Calculated properties

Pb7S6Te (R-3m, no. 166), Bi atom occupying a Pb lattice site (BiPb) (site 1 of 4), 4.76% Bi; r2SCAN; calculated widest gap near the Fermi level: 0.716 eV; calculated gap between filled and empty levels: 0.000 eV
InMgF5 (C2/c, no. 15), neutral F monovacancy (VF) (site 1 of 3), 28-atom cell; HSE06; calculated widest gap near the Fermi level: 4.154 eV; calculated gap between filled and empty levels: 1.320 eV; net spin moment of the cell: 1 μB
LaVO4 (P21/c); DD-r²SCANH; calculated widest gap near the Fermi level: 6.254 eV; calculated gap between filled and empty levels: 6.254 eV [experimental value: optical gap 3.4 eV (roughly, from a Tauc plot that assumes an indirect gap, at room temperature, by diffuse reflectance, on a polycrystal)]
Ga4BAs5 (I-4, no. 82), Se atom occupying an As lattice site (SeAs) (next to 4 Ga), 1 in 15; r2SCAN; calculated widest gap near the Fermi level: 1.246 eV; calculated gap between filled and empty levels: 0.000 eV
dialuminum trisulfide (C2/m, no. 12), neutral Al-on-S antisite (AlS) (site 3 of 3), 60-atom cell; HSE06; calculated widest gap near the Fermi level: 0.930 eV; calculated gap between filled and empty levels: 0.930 eV; net spin moment of the cell: 1 μB; largest spin moment on one atom: 0.162 μB [experimental value: undoped Al2S3 (P61): band gap 4.1 eV]
Sr4Ba8O11N (C2, no. 5); HSE06 (remark: doubtful); calculated widest gap near the Fermi level: 2.336 eV
B1 gallium mononitride, Bi atom occupying a Ga lattice site (BiGa), 1 in 27; vdW-DF3-opt1; calculated widest gap near the Fermi level: 0.992 eV; calculated gap between filled and empty levels: 0.992 eV [experimental value: undoped GaN (P63mc): band gap 3.3 eV (0 K, direct)]
Zn3CdS3Te (Cm, no. 8), neutral Zn monovacancy (VZn) (site 1 of 3), 32-atom cell; LDA; calculated widest gap near the Fermi level: 0.727 eV; calculated gap between filled and empty levels: 0.000 eV
Rb4KF5 (Immm); HSE06; calculated widest gap near the Fermi level: 7.721 eV; calculated gap between filled and empty levels: 7.721 eV
GeBi2Te4 (R-3m, no. 166), In atom occupying a Bi lattice site (InBi), 1 in 8; DD-RSH-CAM; calculated widest gap near the Fermi level: 0.718 eV; calculated gap between filled and empty levels: 0.718 eV [experimental value: undoped GeBi2Te4 (R-3m): band gap 0.18 eV]
hexagonal digallium trisulfide, Ge atom occupying a S lattice site (GeS) (site 3 of 3), 1 in 18; HSE06; calculated widest gap near the Fermi level: 1.855 eV; calculated gap between filled and empty levels: 1.855 eV [experimental value: undoped Ga2S3 (Cc): band gap 3.4 eV]
Tl2O2ClBr (Pmm2, no. 25), Se atom occupying a Br lattice site (SeBr), 1 in 4; HSE06+D3; calculated widest gap near the Fermi level: 1.446 eV; calculated gap between filled and empty levels: 1.446 eV; net spin moment of the cell: 1 μB; largest spin moment on one atom: 0.591 μB
AlGaRh2Fe2Ti2 (P-4m2, no. 115); HISS; calculated widest gap near the Fermi level: 1.598 eV; calculated gap between filled and empty levels: 1.598 eV
SnScF5 (C2/c, no. 15), neutral Sc interstitial (Sc_i), 28-atom cell; r2SCAN; calculated widest gap near the Fermi level: 2.122 eV; calculated gap between filled and empty levels: 0.715 eV
Al5Ga3P7As (R3m, no. 160), B atom occupying a Ga lattice site (BGa) (site 1 of 3), 1 in 9; PBEsol; calculated widest gap near the Fermi level: 1.188 eV; calculated gap between filled and empty levels: 1.188 eV
ThP2S6 (P4_2/m, no. 84), neutral O interstitial defect (O_i), 36-atom cell; HSE06; calculated widest gap near the Fermi level: 3.562 eV; calculated gap between filled and empty levels: 3.562 eV